First-principles data

formula & space group & case & measured & method & remark & result \\
\hline
RhPtCu$_6$ & P$\bar{6}$m2 & biaxially strained by +2% in the (10$\bar{1}$0) plane, cell otherwise fixed & - & GGA-PBE & - & density of states within about 0.2 eV of the Fermi level 0.589 states/eV per atom; mean in-plane stress, positive in tension 6.145 GPa \\
Ir2GaSb & P-6m2 & - & - & GGA-PBE & - & formation energy -0.22 eV/atom \\
CoPbH$_3$ & Cmcm & under biaxial strain of +2.4% in the (010) plane & - & rVV10 & - & lattice constant a 3.380 Å; lattice constant b 13.85 Å; lattice constant c 5.195 Å; density 7.351 g/cm³; mean distance to the nearest neighbour 1.500 Å; longest distance from H to its first shell of neighbours 1.692 Å \\
Ta$_2$NbSbO$_{10}$ & Pmm2 & - & - & PET-OMat-S+D3(BJ) (machine-learned potential) & - & volume 12.7 Å³/atom \\
BaPbSn$_2$O$_6$ & P4/mmm & under biaxial strain of -0.8% in the (001) plane & - & GGA-PBE & - & strain normal to the (001) plane 0.529 % \\
Sr$_3$Hf$_2$SnO$_9$ & P4/mmm & - & - & GGA-PBE & - & mean electron effective mass 0.42 m_e \\
MgPbSSe & R3m & - & - & GGA-PBEsol & - & hole mass (harmonic mean over directions) 0.283 m_e \\
HfSiC$_2$ & Pm & - & - & DFT-LDA & - & mean distance from the Hf site to its 4 nearest neighbours 2.178 Å \\
LiTiWO5 & Amm2 & +1.5% uniaxial strain along [001], other dimensions held & - & GGA-PBE & - & calculated band gap 0.00 eV \\
TaVS$_5$ & P2/m & - & - & r2SCAN+rVV10 & - & density of states within about 0.4 eV of the Fermi level 0.430 states/eV per atom \\
Sr$_2$TiBiO$_6$ & P4/mmm & at the lattice parameters of Sr$_2$TiTaO$_6$ & - & GGA-PBE & - & mean distance to the nearest neighbour 2.104 Å; mean distance from the Bi site to its 6 nearest neighbours 2.052 Å \\
ZrNiCu & P$\bar{6}$2m & +1.5% uniaxial strain parallel to [1$\bar{1}$00] & - & GGA-PBEsol & - & volume 14.5 Å³/atom \\
Zr$_3$Si$_3$N$_8$ & R3 & -0.5% uniaxial strain parallel to [0001] & - & GGA-PBE & - & mean transverse strain 0.151 % \\
LuV$_4$Cr$_3$O$_{12}$ & C2/m & - & - & PBE+U & - & net magnetic moment 0.15 μB/atom \\
w-AlN & - & -4.5% [11$\bar{2}$0] uniaxial strain, lateral dimensions fixed & unstrained AlN (wurtzite, P63mc): static permittivity = 8.5 (300 K) & GGA-PBE & - & static dielectric constant 8.3 \\
tr3-CaSi$_2$ & - & - & - & r2SCAN meta-GGA & - & density of states within about 0.2 eV of the Fermi level 0.187 states/eV per atom; mean Fermi velocity 4.010 10⁵ m/s \\
CoCu2 & Fm-3m & - & - & SCAN & - & formation energy 0.53 eV/atom \\
Cd5S4Se & I-4m2 & - & - & PET-OMat-S (machine-learned potential) & - & formation energy -0.64 eV/atom \\
ordered W$_{0.5}$Mo$_{0.5}$PI & Pmc2$_1$ & at a pressure of 2 GPa & - & rev-vdW-DF2 & - & volume 21.2 Å³/atom \\
27R-SiC & R3m & +2% uniaxial strain along [1-100], other dimensions held & - & MACE-MPA-0 (machine-learned potential) & - & energy relative to the unstrained cell 5.938 meV/atom; uniaxial stress, positive in tension 8.955 GPa \\
ordered Si$_{1.5}$Sn$_{0.5}$C & P3m1 & under biaxial strain of -1.2% in the (0001) plane & - & GGA-PBE & - & volume 15.7 Å³/atom \\
Li$_2$Ag$_4$S$_3$ & P$\bar{3}$m1 & - & - & PBE+D3(BJ) & - & volume 17.2 Å³/atom \\
InScZnO$_4$ & R3m & - & - & DFT-LDA & - & bulk modulus 169 GPa \\
wurtzite ZnTe & P6$_3$mc & under biaxial strain of +0.8% in the (0001) plane & unstrained ZnTe (zinc blende, F-43m): highest zone-centre phonon = 177 cm⁻¹ (single crystal, 300 K, off-resonance Raman) & GGA-PBE & without LO-TO splitting & highest zone-center phonon frequency 168 cm-1 \\